DFT-PBEsol gives intermetallic Ag9Li (space group No. 123) (constrained to the Ag9Cu lattice) (remark: without LO-TO splitting) an ω_max(Γ) of 375 cm^-1.

DFT-HSE06 gives intermetallic TiAg2 (space group No. 191) (remark: doubtful: it includes the strain energy of another functional's geometry) a formation energy of 0.17 eV/atom.

SevenNet-l3i5 (machine-learned potential) predicts that RuNiCuAl2 (space group I4mm) (remark: without LO-TO splitting) has an ω_max(Γ) of 379 cm^-1.

SevenNet-0 (machine-learned potential) gives InAlP2 (indium aluminum phosphide) (space group No. 115) (at 1.5 GPa) a volume of 22.9 Å3/atom.

DFT-r2SCAN predicts that Na2FrAsS4 (space group No. 121) ((100) plane strained biaxially by +0.75%) has a volume of 29.5 Å3/atom.

DFT-r2SCAN gives stannite HgCu2SiTe4 a lowest zone-center optical phonon frequency (negative if imaginary) of 36.31 cm^-1 and a lattice contribution to the c-axis thermal conductivity at 300 K of 2.296 W/(m·K).

PET-MAD-S 1.6 (machine-learned potential) gives A15 GaV3 a volume of 13.5 Å3/atom.

M06-SX gives monoclinic VBiO4 (space group C2/c) a theoretical VBM–CBM gap of 3.94 eV.

PET-OMAD-S (machine-learned potential) gives ScGaAlN3 (scandium gallium aluminum nitride) (space group No. 164) a lowest zone-center optical phonon frequency (negative if imaginary) of 96.21 cm^-1, a mean κ_lat (T = 300 K) of 8.062 W/(m·K), a κ_ph(300 K) perpendicular to the c axis of 8.568 W/(m·K), a lattice contribution to the c-axis thermal conductivity at 300 K of 7.051 W/(m·K) and a mean phonon thermal conductivity κ_ph at 300 K, excluding phonon-isotope scattering of 8.085 W/(m·K).

MACE-MPA-0 (machine-learned potential) predicts that BPO4 (space group No. 216) has a volume of 13.4 Å3/atom. Measurements on BPO4 (P3121) find a volume of 9.48 Å³/atom (diffraction).

PET-OMat-S (machine-learned potential) gives AuGeAs2 (space group No. 12) (+1.5% (010) biaxial strain, out-of-plane dimension fixed) a lowest zone-center optical phonon frequency (negative if imaginary) of -50.31 cm^-1.

MS-B86bl predicts that Al2Ga2PSb3 (space group No. 160) has a near-Fermi-level density of states (DOS, window half-width ≈ 0.2 eV) of 0.036 states/eV per atom.

DFT-HSE06 predicts that intermetallic Cr3MnGa2 (space group No. 99) has a stiffness matrix element C33 of 300.3 GPa, a stiffness matrix element C44 of 133.7 GPa, a Poisson's ratio from the Hill-averaged bulk and shear moduli of 0.251, a longitudinal wave speed c_L in a polycrystal of 6.918 km s⁻¹, a v_t (polycrystal) of 3.989 km s⁻¹ and a Debye temperature derived from elastic moduli of 576.8 K.

B3PW91 predicts that Ge5Si (space group No. 119) ((001) plane strained biaxially by +1.6%) (remark: doubtful: the k-mesh, or the interpolation on it, may be too coarse) has a theoretical E_g (direct) of 1.096 eV.

MS1 gives AlSc2Na3Sb3H3 (space group No. 146) a formation energy of -0.38 eV/atom.

HSE06+D3(BJ) gives Pt3TeSe5 (space group No. 146) a theoretical VBM–CBM gap of 0.00 eV.

r2SCAN+D3(BJ)-ATM predicts that CaSnP2O8 (space group C2/m) has an electron effective mass of 0.66 m_0.

revPBE0 gives KAlSi (potassium aluminum silicide) (space group No. 194) a theoretical VBM–CBM gap of 1.67 eV.

DFT (LDA) predicts that intermetallic Pt3Zn2Al (space group No. 65) (remark: doubtful: it includes the strain energy of another functional's geometry) has a formation energy of -0.70 eV/atom.

optPBE-vdW gives tetragonal BaO2 a volume of 17.0 Å3/atom. In experiments on it, the volume is 16.33 Å³/atom (diffraction).

DFT-r2SCAN gives CsB2NbO6 (space group R-3m) a lowest zone-center optical phonon frequency (negative if imaginary) of 67.90 cm^-1, an average high-frequency dielectric constant of 3.409, a zero-frequency electronic refractive index (directional average) of 1.846 and a n_e − n_o of -0.279.

DFT-PBEsol gives intermetallic Cu7Sn (space group No. 225) (remark: without LO-TO splitting) an ω_max(Γ) of 262 cm^-1.

DFT-HSE06 gives intermetallic ScPdAg (space group No. 63) a volume of 17.7 Å3/atom.

DFT-r2SCAN gives Mo4W5 (space group P-3m1) (+4.5% shear strain between [1-100] and [0001]) a near-Fermi-level density of states (DOS, window half-width ≈ 0.2 eV) of 0.476 states/eV per atom and a shear stress of 7.210 GPa.